DFT results

Within DFT (PBE), TaCrP2 (space group P3m1) is found to have an energy of formation of 0.03 eV/atom. SnHfO4 (space group Cmmm, No. 65) was studied in rev-vdW-DF2, where its volume equals 12.6 Å³/atom. FeNi3 (space group Pmmn, No. 59) was studied in DFT (PBE), where its longest distance from Ni to its first shell of neighbours equals 2.532 Å. LiAlH4 (lithium alanate) (space group P-43m, No. 215) (ε_biax = -0.75% in the (110) plane) was studied in DFT (PBEsol) (remark: without LO-TO splitting), where its top optical phonon equals 1897 cm-1. Experimentally, unstrained LiAlH4 (P21/c) has a highest zone-centre phonon of 1837 cm⁻¹ (Raman). Within DFT (PBE), Al2GaSbAs2 (space group I-4m2, No. 119) (pressure: 2 GPa) is found to have a mean electron mass of 0.08 m_e. Within r2SCAN+D4, a free-standing 2D crystal of TlLuAsCl (remark: doubtful) is found to have an ionization energy of 5.18 eV. honeycomb sodium iridate (uniaxially strained by +0.75% along [100]) was studied in SevenNet-l3i5 (machine-learned potential), where its volume equals 11.8 Å³/atom. InScO3 (space group R-3c) was studied in MACE-MPA-0 (machine-learned potential), where its shear modulus (Hill average) equals 47.65 GPa, its Young's modulus (Hill average) equals 128.1 GPa, its elastic constant C11 equals 242.0 GPa, its elastic constant C12 equals 178.3 GPa, its elastic constant C13 equals 78.08 GPa and its elastic constant C33 equals 158.3 GPa. Within PBE+D3(BJ), PtSeTe (space group P3m1, No. 156) is found to have an elastic constant C13 of 48.22 GPa, an elastic constant C33 of 76.12 GPa, an elastic constant C44 of 44.97 GPa, a Poisson's ratio (Hill average) of 0.265, a longitudinal speed of sound in a polycrystal of 3.579 km/s and a transverse speed of sound in a polycrystal of 2.023 km/s. Within SevenNet-l3i5 (machine-learned potential), ZrHfGe2O8 (space group Pm, No. 6) is found to have a lowest optical phonon at the zone centre (negative if imaginary) of 68.47 cm⁻¹. Within SevenNet-0 (machine-learned potential), ZnO (zinc monoxide) (+3.6% shear, axes [1-100] and [0001]) is found to have an energy relative to the unstrained cell of 1.752 meV/atom and a shear stress of 1.258 GPa. Within LDA (VWN), NiBr2 (space group P-3m1) is found to have a calculated band gap of 0.21 eV. In experiments on NiBr2 (R-3m), the band gap is 3.5 eV (single crystal, 100 K, photoconductivity).